When C₆H₆O₂S [P2₁/c, #14] is calculated with r2SCAN+rVV10, the bandgap pressure coefficient αP is -99.3 meV/GPa, the calculated bandgap volume deformation potential αV is 1.35 eV, the calculated dE_g^dir/d ln V is 1.16 eV and the bulk modulus is 13.6 GPa.

We ran DFT (r2SCAN) on MoVTi [P3m1, #156] and found that its fractional change in magnetic moment per fractional change in volume is 9.34 and its bulk modulus is 169 GPa.

We ran r2SCAN+rVV10 on Y₂Cs₃I₉ [P6₃/mmc, #194] and found that its cell volume per atom is 45.5 Å³ per atom. Experimentally, Y2Cs3I9 (P63/mmc) has a volume of 46.51 Å³/atom (diffraction).

We ran r2SCAN+U on ZnMn4F10 [R-3m] and found that its Pugh's ratio B/G is 3.55, its vl is 5.93 km/s, its transverse speed of sound is 2.68 km/s, its average speed of sound is 3.03 km/s, its ΘD is 402 K and its lower limit of lattice thermal conductivity is 1.2 W/(m·K).

When BaVO3 [P1] is calculated with hybrid DFT (HSE06), the size of the largest magnetic moment inside any vanadium atomic sphere is 1.46 μ_B.

We ran DFT (r2SCAN) on Sn₂Au₃Ca [C2/m, #12] and found that its density of states at the Fermi level is 0.31 per eV per atom.

When Cu3SbS4 [P-43m] is calculated with hybrid DFT (HSE06), the calculated band gap is 0.00 eV. Measurements on Cu3SbS4 (famatinite, I-42m) find a band gap of 0.74 eV (298 K).

When Ni₂TlS₃ [R3̄m, #166] is calculated with DFT (r2SCAN), the CBM effective mass is 0.49 mₑ.

We ran r2SCAN + SOC on InSbSe [Cm, #8] and found that its valence-band spin-splitting energy is 32 meV and its conduction-band spin splitting Δc is 99 meV.

We ran hybrid DFT (HSE06) on TlSbTeSe [R3m, #160] and found that its calculated band gap is 0.30 eV.

We ran DFT (r2SCAN) on GaSc₄Se₂S [P2/m, #10] and found that its S quadrupolar coupling constant CQ (absolute value) is 1.33 MHz and its highest nuclear quadrupole resonance frequency of sulfur is 0.679 MHz.

When Cu₂SrGeSe₄ [Pmn2₁, #31] is calculated with r2SCAN+rVV10, the b-axis hole mass mh,b is 0.48 mₑ, the hole effective mass along the a axis is 1.4 mₑ and the hole effective mass along the c axis is 1.5 mₑ.

We ran r2SCAN + SOC on Sr₂OI₂ [Ibam, #72] and found that its valence-band spin-splitting energy is 0.00 meV, its valence-band spin-splitting coefficient α is 0.00 eV Å, its conduction-band spin splitting Δc is 0.00 meV and its conduction-band spin-splitting coefficient α is 0.00 eV Å.

We ran DFT (r2SCAN) on Cu₂CaSi [R3m, #160] and found that its mean atoms-in-molecules (AIM) basin volume for Ca is 15.0 Å³, its mean atoms-in-molecules (AIM) basin volume for Cu is 18.0 Å³ and its mean atoms-in-molecules (AIM) basin volume for Si is 22.3 Å³.

We ran DFT (r2SCAN) on SnRuMg [Fdd2, #43] and found that its Ru quadrupolar coupling constant CQ (absolute value) is 53.0 MHz, its highest nuclear quadrupole resonance frequency of ruthenium is 14.3 MHz, its principal EFG component Vzz at the Sn site is -8.33 ×10²¹ V/m² and its η of the EFG at Sn is 0.31.

When La₄O₄Se₃ [Amm2, #38] is calculated with DFT (r2SCAN), the bandgap pressure coefficient αP is -16.1 meV/GPa, the calculated bandgap volume deformation potential αV is 1.29 eV and the bulk modulus is 80.3 GPa.

When PuHgCl₆ [C2/m, #12] is calculated with r2SCAN+rVV10, the enthalpy of formation is -1.60 eV per atom.

When NbBa₃F₁₀ [Cmcm, #63] is calculated with r2SCAN shifted to the HSE06 gap, the long-wavelength refractive index is 1.58, the electronic contribution to the dielectric constant is 2.48, the real refractive index (589 nm) is 1.59, the long-wavelength refractive-index anisotropy is 0.013, the birefringence value (Δn) at λ = 589 nm is 0.014 and the Abbe value is 78.

We ran DFT (r2SCAN) on Sn₇Ba₂ [R3̄m, #166] and found that its reflectance at a wavelength of 450 nm is 67 %, its reflectance at a wavelength of 550 nm is 72 %, its reflectance at a wavelength of 633 nm is 75 % and its reflectance at a wavelength of 650 nm is 76 %.

When Zn₆Ni₅Mn [Immm, #71] is calculated with DFT (r2SCAN), the incompressibility is 153 GPa.

When ZrTa [P4/nmm] is calculated with DFT (r2SCAN), the lightness in the CIE L*a*b* color space is 78, the CIELAB a* is 7, the b* (CIELAB color) is 6 and the chroma in the CIE L*a*b* colour space is 9.

We ran r2SCAN+U on NiTiO3 [P1] and found that its opposite-spin valence band edge below the VBM is 0.07 eV and its spin splitting between the conduction band edges is 0.05 eV.

When Zn2AuGaTe4 [I-42m] is calculated with hybrid DFT (HSE06), the calculated minimum direct band gap is 1.33 eV, the calculated band gap with SOC is 1.06 eV and the calculated smallest same-k valence-to-conduction gap with SOC is 1.06 eV.

We ran DFT (r2SCAN) on orthorhombic RuB₂ and found that its bare intraband plasma frequency ħω_p is 3.67 eV, its minimum unscreened ħω_p over polarizations is 3.27 eV, its absorptance averaged over the solar spectrum in the opaque limit is 52 %, its fraction of daylight transmitted by a 10-nm-thick film is 26 %, its hyperbolic bandwidth is 0.00 eV and its absorptive part ε2 of the interband dielectric function averaged from 800 to 2500 nm is 17.